Relaxed structures from a DFT study of K on Ce's site in CeO2 (Fm-3m)

They can include metastable forms and reference structures, such as a clean host or a free molecule. Learned potentials proposed many of the starting structures, and made any amorphous part.

A periodic cell (Ce19KO40, atomic moments summing to 0.9 μB), relaxed in r2SCAN with forces of up to 0.38 eV/Å left:
60
Lattice="-2.7188 5.4377 8.1565 8.1565 5.4377 2.7188 -8.1565 5.4377 -2.7188" pbc="T T T"
O -6.859 6.743 -0.662
Ce -2.662 2.619 -0.05
Ce -5.218 5.152 -0.027
Ce -0.017 5.446 0.007
Ce -2.724 8.178 0.003
K 0.025 10.85 0.041
O -6.781 6.799 0.697
O -1.422 4.198 1.338
O -4.019 3.971 1.359
O 1.307 3.971 1.356
O 4.029 4.06 1.379
O 1.315 6.713 1.377
O -4.161 6.762 1.372
O -1.397 6.829 1.36
O -4.134 9.511 1.354
O 1.557 9.345 1.468
O -1.488 9.429 1.501
Ce -0.26 2.967 2.738
Ce 2.682 5.426 2.708
Ce -2.765 5.531 2.733
Ce -0.01 8.17 2.714
Ce -2.679 10.894 2.699
Ce -5.37 8.264 2.76
O 4.049 6.734 4.022
O -9.362 9.39 3.965
O 1.289 4.054 4.117
O -1.471 4.209 4.087
O 1.351 6.816 4.088
O -4.076 6.853 4.056
O -1.369 6.85 4.093
O -4.039 9.546 4.07
O -6.717 9.553 4.098
O -1.328 9.559 4.127
O 1.408 9.581 4.136
O -4.007 12.266 4.066
O 6.701 6.965 4.201
O -1.261 12.306 4.152
Ce 2.745 8.134 5.438
Ce -5.385 10.887 5.428
Ce -0.001 5.48 5.498
Ce -2.693 8.148 5.48
Ce -0.066 10.822 5.478
Ce -2.738 13.635 5.49
O 1.35 12.262 6.532
O -4.168 6.867 6.68
O 1.462 6.815 6.796
O -1.195 6.918 6.806
O -6.654 9.425 6.756
O -4.004 9.518 6.791
O 1.347 9.513 6.83
O -1.329 9.552 6.815
O 4.036 9.565 6.755
O -6.882 12.167 6.768
O -4.111 12.207 6.807
O -1.39 12.201 6.84
Ce 0.067 8.2 8.11
Ce -0.007 13.571 8.107
Ce 2.747 10.865 8.152
O 3.951 9.398 9.41
O 1.309 12.172 9.418

A periodic cell (Ce19KO40, charge +1), relaxed in r2SCAN with forces of up to 0.22 eV/Å left:
60
Lattice="-2.7188 5.4377 8.1565 8.1565 5.4377 2.7188 -8.1565 5.4377 -2.7188" pbc="T T T"
O -7.14 6.46 -0.332
Ce -2.68 2.674 -0.068
Ce -2.807 8.071 -0.117
Ce -5.274 5.198 -0.012
K 0.002 10.844 0.175
O -6.804 6.781 1.063
O 1.286 3.848 1.231
O -1.386 4.273 1.333
O 1.379 6.572 1.347
O -4.089 6.773 1.323
O -1.334 6.996 1.301
O -3.95 9.533 1.312
O -4.027 4.027 1.372
O 1.589 9.237 1.442
O -1.108 9.769 2.33
Ce -0.203 2.925 2.727
Ce 2.745 5.359 2.675
Ce -2.732 5.535 2.71
Ce 0.207 7.949 2.716
Ce -5.351 8.259 2.693
Ce -2.876 11.129 2.73
O -1.33 9.563 3.774
O 3.988 6.799 4.017
O -4.071 6.877 4.012
O -9.395 9.417 3.987
O -4.062 9.595 4.049
O 1.375 4.058 4.057
O -1.431 4.182 4.068
O 1.394 6.727 4.094
O -1.336 6.822 4.086
O -6.73 9.538 4.056
O 1.39 9.486 4.125
O -4.116 12.352 4.088
O 6.616 7.032 4.17
O -1.393 12.32 4.151
Ce -5.434 10.863 5.404
Ce -0.004 10.919 5.392
Ce -0.016 5.445 5.493
Ce -2.754 8.083 5.461
Ce 2.708 8.203 5.453
Ce -2.74 13.677 5.513
O -1.339 9.555 6.556
O 1.377 12.272 6.555
O -4.148 6.84 6.664
O -6.67 9.46 6.744
O -6.947 12.171 6.746
O 1.389 6.826 6.775
O -1.278 6.89 6.815
O -4.017 9.486 6.778
O 1.337 9.565 6.79
O 4.062 9.609 6.806
O -4.14 12.166 6.77
O -1.371 12.207 6.817
Ce 0.024 8.199 8.019
Ce -2.729 10.86 8.084
Ce 0.027 13.556 8.083
Ce 2.743 10.874 8.156
O 1.343 12.172 9.437
O 3.947 9.394 9.544
O 1.293 9.47 9.473

A periodic cell (Ce38KO78, charge -3), relaxed in r2SCAN:
117
Lattice="-8.1565 5.4377 8.1565 -8.1565 -8.1565 5.4377 8.1565 5.4377 8.1565" pbc="T T T"
K -0.001 0.001 0
O -1.488 -1.489 1.481
Ce -2.705 0 2.704
O -4.077 -4.077 4.074
O -4.081 -1.363 4.082
O -1.351 -1.357 4.119
O -1.355 1.346 4.136
O 1.353 1.346 4.135
O -4.081 1.364 4.078
Ce -5.453 -5.452 5.438
Ce -2.718 -2.713 5.427
Ce -5.44 0.01 5.442
Ce -0.002 0 5.448
Ce -2.719 2.714 5.442
Ce 2.717 2.715 5.443
O -6.672 3.959 6.668
O -4.079 -4.074 6.801
O -6.806 -4.037 6.794
O -6.79 -1.359 6.798
O -4.079 -1.359 6.797
O -1.369 -1.359 6.798
O -6.807 1.318 6.799
O -4.079 1.356 6.794
O -1.363 1.361 6.831
O 1.361 1.361 6.831
O -4.028 4.084 6.804
O -1.344 4.073 6.797
O 1.34 4.073 6.796
O 4.026 4.084 6.805
O -6.671 -6.677 6.927
Ce -8.157 -5.463 8.144
Ce -5.44 -2.728 8.152
Ce -8.158 -0.01 8.156
Ce -2.719 -0.004 8.166
Ce -5.453 2.734 8.155
Ce -0.001 2.716 8.169
Ce -2.711 5.439 8.158
Ce 2.709 5.438 8.155
O -9.522 -4.089 9.518
O -6.793 -4.089 9.519
O -4.081 -4.083 9.514
O -9.52 -1.393 9.518
O -6.795 -1.393 9.517
O -4.08 -1.355 9.513
O -1.352 -1.362 9.475
O -9.511 1.303 9.501
O -6.804 1.302 9.502
O -4.078 1.359 9.52
O -1.366 1.363 9.528
O 1.363 1.362 9.527
O -4.029 4.086 9.51
O -1.342 4.078 9.522
O 1.341 4.078 9.522
O 4.027 4.087 9.51
O -6.671 3.949 9.635
Ce -8.158 2.731 10.849
Ce -8.157 -2.731 10.872
Ce -2.706 -2.718 10.891
Ce -10.875 -0.004 10.87
Ce -5.439 -0.005 10.871
Ce -0.001 -0.012 10.902
Ce -2.719 2.725 10.88
Ce 2.717 2.724 10.88
Ce -5.453 5.438 10.859
Ce -0.001 5.451 10.879
O -1.488 -1.229 12.115
O -12.185 -1.367 12.241
O -9.5 -1.359 12.228
O -6.817 -1.358 12.229
O -4.13 -1.367 12.241
O -9.522 1.357 12.223
O -6.792 1.357 12.222
O -4.081 1.36 12.231
O -1.354 1.418 12.249
O 1.353 1.417 12.249
O -4.078 4.075 12.238
O -1.364 4.112 12.233
O 1.362 4.112 12.233
O -4.078 6.802 12.236
O -1.366 6.809 12.232
O 1.363 6.809 12.232
O -6.806 4.081 12.276
Ce -8.158 0.004 13.582
Ce -2.705 -0.014 13.595
Ce -5.44 2.724 13.585
Ce -0.001 2.73 13.595
Ce -2.719 5.447 13.599
Ce -0.001 8.183 13.606
O -1.488 9.397 14.823
O -12.185 -1.364 14.945
O -4.131 -1.365 14.947
O -9.52 1.359 14.92
O -6.795 1.358 14.919
O -4.08 6.793 14.95
O -9.499 -1.353 14.955
O -6.815 -1.354 14.954
O -4.08 1.363 14.957
O -1.352 1.402 14.952
O -6.79 4.079 14.952
O -4.079 4.079 14.954
O -1.368 4.079 14.953
O -1.353 6.757 14.956
O -1.487 -1.239 15.083
Ce -10.876 0.004 16.307
Ce -5.44 0.006 16.309
Ce -8.156 2.72 16.303
Ce -2.719 2.71 16.308
Ce -5.44 5.433 16.323
Ce -2.706 8.172 16.313
O -9.512 1.374 17.615
O -6.803 1.373 17.615
O -6.807 4.077 17.631
O -4.077 1.355 17.672
O -4.078 4.082 17.669
O -4.082 6.797 17.677
Ce -5.454 2.72 19.047
O -6.67 4.208 20.27

A periodic cell (Ce38KO78, charge +1), relaxed in r2SCAN:
117
Lattice="-8.1565 5.4377 8.1565 -8.1565 -8.1565 5.4377 8.1565 5.4377 8.1565" pbc="T T T"
K 0.003 -0.014 0.152
O -1.135 -1.136 2.334
O 1.014 1.007 2.406
Ce -2.919 0.23 2.736
O -1.342 -1.342 3.774
O 1.331 1.321 3.802
O -4.048 -4.054 4.042
O -4.088 -1.313 4.089
O -4.163 1.444 4.107
O -1.416 1.414 4.16
Ce -5.392 -5.406 5.327
Ce -2.774 -2.77 5.435
Ce -5.474 -0.017 5.45
Ce -0.004 -0.001 5.439
Ce 2.756 2.764 5.421
Ce -2.752 2.753 5.481
O -1.383 -1.371 6.561
O 1.361 1.358 6.592
O -4.098 -4.1 6.749
O -6.679 3.934 6.685
O -6.851 -4.256 6.754
O -6.802 -1.453 6.792
O -4.093 -1.406 6.804
O -6.81 1.27 6.811
O -4.07 1.335 6.783
O -1.339 1.333 6.834
O -4.038 4.092 6.824
O -1.348 4.066 6.798
O 1.355 4.062 6.795
O 4.017 4.054 6.759
Ce -5.457 -2.766 8.149
Ce -8.157 -0.034 8.139
Ce -2.722 -0.023 8.136
Ce -5.418 2.674 8.129
Ce 0.009 2.715 8.139
Ce -8.386 -5.258 8.165
O -1.354 -1.376 9.381
O 1.384 1.371 9.426
O -6.853 -4.104 9.523
O -4.109 -4.125 9.482
O -9.608 -3.992 9.538
O -6.784 -1.442 9.505
O -4.066 -1.417 9.507
O -9.52 -1.293 9.518
O -6.741 1.199 9.513
O -4.03 1.296 9.501
O -1.327 1.331 9.521
O -9.458 1.479 9.495
O -3.926 4.012 9.514
O -1.272 4.059 9.498
O 1.427 4.079 9.515
O 4.202 4.136 9.479
O -6.564 3.829 9.626
Ce -10.845 0.02 10.849
Ce 2.739 2.754 10.837
Ce -8.148 -2.706 10.894
Ce -2.675 -2.732 10.896
Ce -5.37 -0.09 10.861
Ce 0.018 -0.034 10.885
Ce -7.925 2.517 10.896
Ce -2.635 2.649 10.858
Ce -5.247 5.204 10.891
Ce -0.005 5.442 10.882
O -1.458 -1.257 12.067
O -9.49 -1.364 12.232
O -6.801 -1.394 12.233
O -4.097 -1.416 12.245
O -12.158 -1.329 12.213
O -4.032 1.309 12.218
O -1.298 1.376 12.244
O 1.41 1.425 12.173
O -1.323 4.079 12.224
O 1.371 4.103 12.224
O -4.077 6.733 12.245
O -1.38 6.796 12.228
O -9.47 1.348 12.255
O -6.709 1.268 12.261
O -6.753 4.019 12.326
O -4 3.976 12.259
O 1.327 6.81 12.251
Ce -10.863 -2.724 13.58
Ce -5.461 -2.719 13.58
Ce -8.183 -0.028 13.613
Ce -2.734 0.007 13.554
Ce -5.421 2.689 13.636
Ce 0.008 2.715 13.565
Ce -2.684 5.429 13.596
Ce -0.009 8.174 13.632
O -12.403 -1.423 14.924
O -6.847 1.375 14.94
O -1.42 1.482 14.946
O -1.37 4.099 14.947
O -4.083 6.814 14.949
O -9.609 -1.368 14.958
O -6.895 -1.35 14.957
O -4.241 -1.302 14.953
O -1.596 -1.15 15.048
O -9.573 1.345 14.966
O -4.125 1.397 14.974
O -6.834 4.104 14.999
O -4.109 4.106 14.96
O -1.368 6.747 14.95
O -1.48 9.398 14.972
Ce -2.758 8.108 16.236
Ce -10.901 -0.029 16.321
Ce -5.527 0.061 16.336
Ce -8.183 2.71 16.3
Ce -2.79 2.78 16.322
Ce -5.456 5.436 16.311
O -6.856 1.389 17.634
O -9.544 1.351 17.68
O -4.137 1.403 17.697
O -6.807 4.075 17.695
O -4.091 4.125 17.666
O -4.063 6.818 17.653
Ce -5.473 2.718 19.072
O -6.678 4.186 20.415

A periodic cell (Ce38KO78, charge -2, atomic moments summing to 0.9 μB), relaxed in r2SCAN:
117
Lattice="-8.1565 5.4377 8.1565 -8.1565 -8.1565 5.4377 8.1565 5.4377 8.1565" pbc="T T T"
O -1.486 -1.486 1.476
Ce -2.713 -0.008 2.708
O -4.079 -4.08 4.072
O -4.079 -1.367 4.081
O -1.353 -1.355 4.121
O -1.355 1.349 4.13
O 1.352 1.35 4.13
O -4.079 1.361 4.079
Ce -5.444 -5.448 5.431
Ce -2.717 -2.717 5.429
Ce -5.44 0.007 5.44
Ce -2.717 2.717 5.442
Ce 2.716 2.716 5.442
Ce 0 -0.004 5.451
O -6.677 3.963 6.674
O -4.078 -4.074 6.8
O -6.804 -4.041 6.795
O -6.788 -1.36 6.796
O -4.078 -1.36 6.796
O -1.371 -1.359 6.797
O -6.802 1.319 6.797
O -4.079 1.357 6.794
O -1.363 1.362 6.826
O 1.362 1.362 6.826
O -4.031 4.082 6.804
O -1.342 4.073 6.796
O 1.341 4.072 6.794
O 4.031 4.083 6.803
O -6.682 -6.684 6.919
Ce -8.158 -5.454 8.148
Ce -5.44 -2.726 8.152
Ce -8.157 -0.014 8.151
Ce -2.717 -0.002 8.164
Ce -5.444 2.73 8.162
Ce 0 2.714 8.168
Ce -2.702 5.437 8.156
O -9.521 -4.089 9.517
O -6.793 -4.089 9.518
O -4.08 -4.081 9.513
O -9.519 -1.39 9.517
O -6.795 -1.391 9.517
O -4.08 -1.352 9.512
O -1.352 -1.364 9.471
O -9.509 1.302 9.5
O -6.807 1.303 9.502
O -4.078 1.361 9.52
O -1.364 1.36 9.528
O 1.364 1.36 9.527
O -4.023 4.088 9.509
O -1.339 4.076 9.521
O 1.34 4.076 9.52
O 4.022 4.088 9.508
O -6.673 3.952 9.632
Ce -8.158 -2.731 10.87
Ce -2.712 -2.713 10.884
Ce -10.871 -0.004 10.871
Ce -5.443 -0.004 10.871
Ce 0.001 -0.013 10.892
Ce -8.158 2.733 10.856
Ce -2.714 2.723 10.877
Ce 2.715 2.724 10.877
Ce -5.446 5.43 10.866
Ce 0.001 5.45 10.879
O -1.485 -1.232 12.116
O -12.179 -1.368 12.242
O -9.497 -1.358 12.228
O -6.818 -1.357 12.228
O -4.134 -1.368 12.239
O -9.52 1.36 12.222
O -6.794 1.36 12.22
O -4.078 1.358 12.229
O -1.351 1.417 12.248
O 1.352 1.417 12.248
O -4.077 4.071 12.236
O -1.362 4.11 12.231
O 1.362 4.109 12.231
O -4.077 6.799 12.236
O -1.364 6.808 12.23
O 1.364 6.808 12.231
O -6.805 4.083 12.278
Ce -5.455 -2.718 13.592
Ce -8.157 0.005 13.58
Ce -2.713 -0.011 13.585
Ce -5.441 2.721 13.584
Ce 0 2.734 13.597
Ce -2.717 5.446 13.596
Ce 0.001 8.172 13.602
O -1.478 9.401 14.828
O -12.191 -1.364 14.946
O -4.123 -1.363 14.946
O -9.519 1.356 14.922
O -6.794 1.357 14.922
O -4.078 6.795 14.949
O -9.499 -1.353 14.954
O -6.815 -1.354 14.953
O -4.079 1.364 14.955
O -1.354 1.398 14.952
O -6.786 4.079 14.952
O -4.079 4.079 14.952
O -1.369 4.078 14.952
O -1.354 6.758 14.954
O -1.477 -1.246 15.073
Ce -10.874 0.002 16.307
Ce -5.439 0.001 16.306
Ce -8.157 2.723 16.297
Ce -2.717 2.712 16.308
Ce -5.44 5.436 16.319
Ce -2.713 8.168 16.317
K 0 10.873 16.308
O -9.509 1.37 17.617
O -6.802 1.37 17.617
O -6.804 4.074 17.628
O -4.077 1.357 17.669
O -4.077 4.086 17.667
O -4.079 6.799 17.676
Ce -5.443 2.725 19.041
O -6.67 4.206 20.273

A periodic cell (Ce38KO78, atomic moments summing to 0.9 μB), relaxed in r2SCAN:
117
Lattice="-8.1565 5.4377 8.1565 -8.1565 -8.1565 5.4377 8.1565 5.4377 8.1565" pbc="T T T"
O -1.582 -1.578 1.561
Ce -2.722 0.004 2.723
O 1.363 1.36 3.814
O -3.982 -3.981 4.061
O -4.063 -1.323 4.079
O -1.305 -1.308 4.138
O -4.071 1.372 4.085
O -1.342 1.387 4.164
O -6.787 -6.792 4.77
Ce -5.201 -5.197 5.438
Ce -2.637 -2.635 5.442
Ce -5.431 0.013 5.444
Ce 0.016 0.017 5.448
Ce 2.72 2.726 5.419
Ce -2.712 2.711 5.465
O -6.783 -6.789 6.116
O 1.368 1.368 6.704
O -6.681 3.993 6.68
O -6.738 -4.126 6.817
O -3.98 -3.974 6.823
O -6.779 -1.396 6.799
O -4.066 -1.308 6.805
O -1.336 -1.332 6.801
O -6.798 1.325 6.81
O -4.083 1.391 6.805
O -1.359 1.375 6.842
O -4.029 4.109 6.823
O -1.357 4.101 6.802
O 1.328 4.08 6.796
O 3.988 4.082 6.79
Ce -0.007 2.748 8.143
Ce -8.254 -5.38 8.192
Ce -5.437 -2.693 8.186
Ce -8.15 -0.011 8.161
Ce -2.735 0.018 8.161
Ce -5.464 2.739 8.174
O -9.531 -4.079 9.512
O -6.82 -4.069 9.538
O -4.087 -4.092 9.515
O -9.515 -1.393 9.523
O -6.784 -1.367 9.526
O -4.081 -1.353 9.521
O -1.356 -1.329 9.466
O -9.513 1.271 9.511
O -6.807 1.341 9.514
O -4.086 1.383 9.53
O -1.379 1.382 9.543
O 1.328 1.367 9.455
O -4.029 4.116 9.527
O -1.36 4.098 9.514
O 1.321 4.083 9.523
O 3.986 4.079 9.5
O -6.679 4.008 9.686
Ce 2.712 2.753 10.847
Ce -8.156 -2.708 10.889
Ce -2.726 -2.721 10.888
Ce -10.848 -0.002 10.851
Ce -5.431 0.015 10.888
Ce -0.101 0.058 10.851
Ce -8.149 2.719 10.883
Ce -2.713 2.733 10.888
Ce -5.372 5.348 10.93
Ce -0.003 5.445 10.878
O -1.439 -1.241 12.112
O -4.107 -1.366 12.245
O -12.28 -1.302 12.22
O -9.54 -1.339 12.242
O -6.822 -1.345 12.235
O 1.415 1.316 12.201
O -9.478 1.384 12.233
O -6.765 1.369 12.238
O -1.329 1.419 12.247
O -4.058 4.061 12.24
O -1.341 4.104 12.239
O 1.372 4.064 12.233
O -1.352 6.818 12.242
O 1.367 6.787 12.239
O -4.053 1.355 12.252
O -4.061 6.773 12.268
O -6.753 4.093 12.366
Ce -10.875 -2.69 13.605
Ce -5.459 -2.716 13.587
Ce -8.151 0.022 13.596
Ce -2.701 -0.025 13.598
Ce -5.422 2.702 13.63
Ce 0.023 2.724 13.595
Ce -2.694 5.441 13.621
Ce 0.002 8.152 13.606
O -1.57 9.313 14.766
O -4.11 -1.37 14.945
O -9.471 1.379 14.943
O -6.776 1.363 14.936
O -1.33 1.404 14.95
O -12.279 -1.293 14.983
O -9.541 -1.342 14.964
O -6.824 -1.349 14.96
O -4.059 1.353 14.974
O -4.071 4.084 14.957
O -1.347 4.057 14.95
O -1.348 6.723 14.971
O -4.09 6.789 14.975
O -1.439 -1.244 15.099
O -6.78 4.086 15.102
Ce -10.844 0.011 16.339
Ce -5.436 -0.019 16.302
Ce -8.15 2.718 16.344
Ce -2.718 2.731 16.304
Ce -5.434 5.438 16.344
Ce -2.754 8.127 16.311
K -0.263 10.608 16.33
O -9.497 1.391 17.618
O -6.775 1.361 17.618
O -4.075 1.347 17.696
O -4.075 4.053 17.65
O -4.105 6.775 17.687
O -6.798 4.08 17.97
Ce -5.38 2.617 19.014

A periodic cell (Ce19KO40, charge +1), relaxed in HSE06 with forces of up to 0.11 eV/Å left:
60
Lattice="-2.7188 5.4377 8.1565 8.1565 5.4377 2.7188 -8.1565 5.4377 -2.7188" pbc="T T T"
O -7.107 6.494 -0.328
Ce -2.682 2.673 -0.073
Ce -2.82 8.052 -0.138
Ce -5.283 5.194 0.002
K 0.002 10.837 0.161
O -6.819 6.775 1.055
O 1.27 3.828 1.205
O -1.383 4.293 1.344
O -4.083 6.755 1.328
O -1.338 7.017 1.29
O -3.955 9.512 1.315
O -4.038 4.018 1.36
O 1.362 6.548 1.377
O 1.613 9.204 1.452
O -1.103 9.779 2.373
Ce -0.208 2.93 2.721
Ce 2.748 5.365 2.676
Ce -2.727 5.537 2.713
Ce 0.196 7.946 2.72
Ce -5.342 8.263 2.705
Ce -2.871 11.128 2.729
O -1.325 9.574 3.784
O 3.981 6.778 4.02
O -4.064 6.888 4.013
O -9.379 9.406 3.955
O 1.391 4.069 4.051
O -1.419 4.173 4.06
O 1.377 6.744 4.096
O -1.348 6.806 4.09
O -6.731 9.534 4.066
O 1.395 9.49 4.142
O -4.081 9.604 4.051
O -4.104 12.354 4.07
O 6.591 7.063 4.178
O -1.39 12.314 4.164
Ce 2.702 8.202 5.449
Ce -5.436 10.86 5.408
Ce -0.01 10.928 5.411
Ce -0.012 5.447 5.495
Ce -2.756 8.075 5.476
Ce -2.728 13.671 5.51
O -1.335 9.572 6.546
O 1.368 12.266 6.541
O -4.158 6.845 6.643
O -6.939 12.186 6.749
O 1.404 6.819 6.774
O -1.252 6.917 6.789
O -6.666 9.481 6.76
O -4.008 9.463 6.792
O 1.342 9.553 6.804
O 4.066 9.621 6.801
O -4.143 12.143 6.759
O -1.373 12.217 6.844
Ce 0.026 8.21 8.006
Ce -2.735 10.86 8.087
Ce 0.026 13.559 8.081
Ce 2.747 10.868 8.156
O 1.347 12.185 9.425
O 3.922 9.357 9.502
O 1.282 9.488 9.478

A periodic cell (Ce19KO40, net moment 1 μB), relaxed in HSE06 with forces of up to 0.16 eV/Å left:
60
Lattice="-2.7188 5.4377 8.1565 8.1565 5.4377 2.7188 -8.1565 5.4377 -2.7188" pbc="T T T"
O -4.12 6.858 -1.345
Ce -2.68 2.687 -0.032
Ce -5.38 5.298 0.04
Ce 0.015 5.425 0.021
Ce -2.732 8.119 0.039
K -0.239 10.591 0.012
O 1.397 1.354 0.661
O -6.817 6.772 1.046
O -4.08 4.044 1.321
O -1.37 4.08 1.31
O -4.186 9.5 1.348
O 1.375 4.014 1.393
O 4.091 4.204 1.402
O 1.349 6.748 1.357
O -4.076 6.751 1.357
O -1.33 6.722 1.48
O 1.49 9.385 1.54
O -1.584 9.295 1.55
Ce -0.138 2.762 2.734
Ce -2.72 5.441 2.726
Ce 2.701 5.471 2.718
Ce -5.438 8.168 2.664
Ce -2.726 10.876 2.701
Ce 0.001 8.15 2.765
O -9.365 9.402 3.934
O -1.357 4.101 4
O -4.072 6.848 4.004
O 1.294 4.064 4.119
O 1.358 6.772 4.063
O 4.049 6.777 4.059
O -4.062 9.539 4.062
O -6.724 9.571 4.091
O -1.348 9.58 4.109
O -4.112 12.257 4.099
O -1.376 12.268 4.149
O 6.698 6.892 4.217
O 1.365 9.496 4.176
O -1.358 6.818 4.376
Ce 0.068 5.338 5.427
Ce 2.74 8.149 5.434
Ce -2.809 8.261 5.381
Ce -0.024 10.904 5.408
Ce -5.447 10.914 5.457
Ce -2.747 13.598 5.468
O -4.133 6.918 6.652
O 4.128 9.559 6.708
O 1.348 12.304 6.653
O 1.318 6.873 6.774
O -4.042 9.549 6.768
O -1.289 9.464 6.785
O -6.731 9.559 6.782
O 1.457 9.625 6.826
O -1.372 12.179 6.836
O -4.091 12.175 6.88
O -1.319 6.79 7.511
Ce 2.803 10.95 8.134
Ce -0.011 13.606 8.146
Ce 0.235 8.418 8.17
O 3.894 9.308 9.294
O 1.344 12.288 9.466

A periodic cell (Ce19KO40, charge -1), relaxed in HSE06 with forces of up to 0.13 eV/Å left:
60
Lattice="-2.7188 5.4377 8.1565 8.1565 5.4377 2.7188 -8.1565 5.4377 -2.7188" pbc="T T T"
K -8.119 5.439 -2.648
O -6.889 6.703 -0.446
Ce -2.67 2.638 -0.057
Ce -5.255 5.196 -0.002
Ce -2.713 8.172 -0.001
O -6.794 6.798 0.998
O -4.032 3.988 1.346
O 1.306 3.958 1.322
O -1.397 4.182 1.34
O -1.353 6.824 1.348
O -4.156 9.496 1.347
O 4.034 4.072 1.374
O 1.328 6.689 1.373
O -4.071 6.759 1.351
O 1.571 9.311 1.471
O -1.514 9.417 1.496
Ce -0.229 2.916 2.749
Ce 2.674 5.423 2.694
Ce -2.745 5.522 2.72
Ce -5.378 8.244 2.728
Ce 0 8.166 2.707
Ce -2.694 10.892 2.689
O -9.353 9.397 3.945
O 4.019 6.732 4.01
O -4.074 6.844 4.038
O 1.285 4.106 4.106
O -1.455 4.182 4.064
O -1.375 6.843 4.083
O 1.332 6.816 4.075
O -6.708 9.546 4.097
O -4.037 9.534 4.053
O 1.399 9.526 4.146
O -1.321 9.564 4.115
O -4.035 12.258 4.055
O 6.642 6.981 4.201
O -1.34 12.296 4.155
Ce 2.739 8.129 5.426
Ce -0.06 10.85 5.437
Ce -5.392 10.886 5.427
Ce 0.002 5.476 5.489
Ce -2.692 8.157 5.467
Ce -2.742 13.63 5.481
O 1.355 12.259 6.545
O -4.175 6.89 6.659
O 4.047 9.565 6.744
O -6.873 12.175 6.737
O 1.457 6.809 6.774
O -1.182 6.951 6.793
O -6.66 9.463 6.773
O -3.995 9.52 6.782
O 1.349 9.513 6.834
O -1.319 9.576 6.785
O -4.106 12.208 6.802
O -1.384 12.218 6.842
Ce 0.083 8.22 8.096
Ce 2.758 10.869 8.145
Ce -0.005 13.578 8.1
Ce -2.722 10.878 8.154
O 3.95 9.397 9.392
O 1.317 12.189 9.407

A periodic cell (Ce19KO40, charge -3), relaxed in HSE06:
60
Lattice="-2.7188 5.4377 8.1565 8.1565 5.4377 2.7188 -8.1565 5.4377 -2.7188" pbc="T T T"
O -6.662 6.917 -1.222
K 0.001 0.001 0
Ce -2.709 2.704 -0.012
Ce -5.449 5.437 -0.015
Ce 0.001 5.438 0.001
Ce -2.709 8.174 -0.016
O -4.087 4.072 1.326
O -1.368 4.101 1.322
O -4.086 6.806 1.327
O -1.368 6.777 1.322
O 1.323 4.1 1.37
O 4.017 4.088 1.383
O -6.799 6.787 1.421
O 1.322 6.776 1.371
O 4.018 6.789 1.383
O -4.138 9.527 1.356
O -1.496 9.398 1.494
O 1.493 9.398 1.497
Ce -0.014 2.703 2.711
Ce -2.718 5.437 2.685
Ce 2.685 5.439 2.721
Ce -5.437 8.158 2.718
Ce -0.013 8.175 2.711
Ce -2.703 10.878 2.707
O -9.378 9.397 3.945
O -1.382 4.088 4.019
O -4.074 6.787 4.016
O -1.381 6.789 4.017
O 1.326 4.071 4.088
O 1.326 6.806 4.088
O 4.017 6.787 4.074
O -6.734 9.527 4.083
O -4.044 9.508 4.07
O -1.336 9.526 4.14
O 1.357 9.527 4.141
O -4.043 12.243 4.07
O -1.334 12.227 4.141
O 6.662 6.917 4.212
Ce -2.703 8.14 5.447
Ce 2.72 8.156 5.439
Ce -5.403 10.877 5.439
Ce -2.705 13.611 5.447
Ce -0.015 5.439 5.451
Ce 0.002 10.876 5.472
O -4.212 6.917 6.661
O -1.222 6.916 6.664
O 4.083 9.528 6.737
O 1.422 6.787 6.801
O -6.734 9.525 6.775
O -4.039 9.538 6.787
O -1.349 9.538 6.835
O 1.37 9.509 6.832
O -6.736 12.227 6.775
O -4.039 12.214 6.788
O -1.347 12.214 6.836
O 1.37 12.244 6.833
Ce -0.007 8.14 8.17
Ce 2.732 10.876 8.173
Ce -0.009 13.613 8.173
O 3.946 9.399 9.38

A periodic cell (Ce19KO40, charge -2, net moment 1 μB), relaxed in HSE06:
60
Lattice="-2.7188 5.4377 8.1565 8.1565 5.4377 2.7188 -8.1565 5.4377 -2.7188" pbc="T T T"
O -6.663 6.918 -1.212
Ce -2.76 8.11 -0.109
Ce -2.711 2.71 -0.019
Ce -5.463 5.43 -0.005
Ce -0.005 5.442 -0.001
O -4.083 4.062 1.338
O -1.368 4.131 1.324
O 1.318 4.094 1.346
O -4.107 6.782 1.299
O -1.383 6.857 1.342
O 4.006 4.063 1.379
O 1.339 6.748 1.393
O -6.816 6.779 1.427
O 4.026 6.773 1.393
O -4.032 9.496 1.378
O -1.424 9.47 1.414
O 1.462 9.377 1.509
Ce 0.006 2.708 2.71
Ce -2.711 5.448 2.686
Ce 2.714 5.418 2.716
Ce -5.42 8.154 2.714
Ce 0.078 8.111 2.767
Ce -2.752 10.98 2.765
O -1.357 4.081 4.02
O -4.059 6.817 3.995
O -1.352 6.769 4.031
O -9.378 9.403 3.951
O -1.357 9.508 4.049
O 1.386 4.065 4.074
O 1.351 6.791 4.094
O 4.018 6.781 4.096
O -6.741 9.513 4.077
O -4.062 9.546 4.085
O -4.053 12.279 4.08
O 6.656 6.92 4.229
O 1.356 9.511 4.155
O -1.353 12.231 4.16
Ce -2.706 8.151 5.429
Ce -5.419 10.852 5.431
Ce -0.007 5.431 5.457
Ce 2.722 8.177 5.458
Ce 0 10.88 5.469
Ce -2.694 13.633 5.467
O -4.217 6.923 6.641
O -1.223 6.933 6.66
O 1.418 6.781 6.794
O -6.757 9.509 6.776
O -4.051 9.534 6.797
O 1.367 9.512 6.83
O -1.359 9.556 6.79
O 4.094 9.555 6.757
O -6.753 12.207 6.752
O -4.06 12.2 6.787
O 1.371 12.237 6.83
O -1.353 12.222 6.852
K -2.697 5.475 8.13
Ce -0.028 8.141 8.146
Ce 2.731 10.888 8.17
Ce -0.008 13.602 8.166
O 3.934 9.388 9.4
